DFT results

Task: estimate the LDA (VWN) result for HfZr2TiN4 (space group Pmm2, no. 25) (+2% (001) biaxial strain).
Answer: theoretical E_gap 0.00 eV

Q: What does PBE0 give for InBN2 (space group P-4m2, no. 115)?
A: The theoretical E_gap is 2.57 eV.

Q: What does HSEsol give for Ge2Sc2Te5 (space group P-3m1, no. 164) (+1.2% (0001) biaxial strain)?
A: The theoretical E_gap is 1.12 eV.

Q: What does PBEsol0 give for Sc3GaO6 (space group R3) (-3% biaxial strain in the (11-20) plane)?
A: The theoretical E_gap is 6.79 eV.

Task: estimate the DFT-PBE result for SmZnSi (space group P4/nmm).
Answer: theoretical E_gap 0.00 eV

Task: estimate the DFT-HSE06 result for LaSc4InN6 (space group C2/m, no. 12).
Answer: theoretical E_gap 1.93 eV

Q: What does TPSS give for KHgAs (space group P63mc) (on the lattice of KSnAs)?
A: The theoretical E_gap is 0.00 eV.
Measurements on unstrained KHgAs (P63/mmc) find a band gap of 0.14 eV (single crystal, thermal activation fit of resistivity).

Task: estimate the DFT-PBE result for ordered Ge0.25Si0.75O2 (space group P2/m, no. 10).
Answer: theoretical E_gap 3.53 eV

Q: What does GW (G0W0@PBE) give for Li4PCl (space group R-3m, no. 166) (+2% (0001) biaxial strain, out-of-plane dimension fixed)?
A: The theoretical E_gap is 1.91 eV.

Q: What does HSE06@PBE give for BaBiO2Br (space group I4mm, no. 107) (+2% strain along [110], no Poisson relaxation)?
A: The theoretical E_gap is 2.85 eV.

Q: What does HSE06@PBE give for 2H delafossite silver aluminate (+1% (0001) biaxial strain)?
A: The theoretical E_gap is 2.88 eV.
In experiments on AgAlO2 (Pna21), the optical gap is 2.95 eV (at an unstated temperature, on a powder).

Task: estimate the DFT-r2SCAN result for BaCu2PAs (space group I4mm, no. 107).
Answer: theoretical E_gap 0.00 eV